Calculated properties

trigonal AlGaAs<sub>2</sub> in #156
functional: r2SCAN+D3(BJ)
computed band gap: 1.3 eV

cubic TaTi in #221
functional: EAM (force field)
volume per atom: 18 Å^3/atom

alpha-TeVO<sub>4</sub> in #14, uniaxial [100] strain of +4.5%
functional: DFT-PBE
volume per atom: 13 Å^3/atom
measured: unstrained TeVO4 (P21/c): volume 13.41 Å³/atom (diffraction)

In2Al4As4BiP in P3m1, at 6 GPa
functional: DFT-r2SCAN
average DOS within approximately ±0.4 eV of the Fermi level: 0.116 states/eV per atom